Relaxed structures from a DFT study of Cu on Ti's site in SrTiO3 (Pm-3m)

They can include metastable forms and reference structures, such as a clean host or a free molecule. Learned potentials proposed many of the starting structures, and made any amorphous part.

A periodic cell (CuO36Sr12Ti11, charge -2, net moment 1 μB), relaxed in DD-RSH-CAM with forces of up to 0.19 eV/Å left:
60
Lattice="3.9067 7.8133 3.9067 3.9067 3.9067 -7.8133 -3.9067 7.8133 -3.9067" pbc="T T T"
Ti 1.948 9.76 -9.762
O 1.861 11.548 -9.612
O 1.958 6.004 -7.807
O 1.989 9.558 -7.799
Sr 0.015 11.729 -7.833
O 1.947 13.813 -7.716
O 2.028 11.711 -5.997
Ti 2.012 5.861 -5.86
O 3.861 5.949 -5.861
Ti 1.96 9.755 -5.864
O 0.023 9.856 -5.903
Ti 1.954 13.671 -5.893
O 3.901 17.429 -5.855
O 3.901 9.721 -5.846
Ti -1.941 9.756 -5.827
O -0.008 13.583 -5.822
O 3.91 13.754 -5.85
O 1.871 7.817 -5.697
O 5.787 11.767 -5.717
O 1.854 15.629 -5.709
O -1.93 9.619 -4.006
O 1.955 2.103 -3.933
O 1.967 5.719 -3.897
O -1.948 5.955 -3.924
Sr -3.877 7.816 -3.886
Sr -0.014 7.809 -3.889
Sr 3.939 7.807 -3.929
O 5.874 9.665 -3.894
O 1.953 9.905 -3.918
Sr -0.001 11.7 -3.893
Sr 3.916 11.718 -3.899
O 1.97 13.522 -3.887
Sr 3.911 15.608 -3.91
O 2.054 7.81 -2.118
O 5.957 11.723 -2.074
O 2.067 15.625 -2.109
O 0.02 5.902 -1.969
Ti 1.96 5.859 -1.955
O 0.062 9.671 -1.954
Cu -1.946 9.761 -1.954
Ti 1.908 9.753 -1.961
O 3.921 9.853 -1.966
Ti 1.974 13.67 -1.97
O 0.024 13.815 -1.96
Ti 5.851 9.759 -1.937
O 3.91 13.584 -1.942
O 1.896 3.917 -1.819
O 1.873 11.719 -1.837
Sr 0.04 3.879 0.023
O 1.93 6.061 -0.015
Sr -0.026 7.826 -0.031
Sr 3.915 7.815 0.003
O 1.968 9.618 -0.011
Sr -0.019 11.703 -0.022
Sr 3.911 11.712 -0.008
O 2.06 4.07 1.796
O 2.045 11.668 1.808
Ti 1.97 5.858 1.946
O 3.921 9.679 1.938
Ti 1.96 9.764 1.95
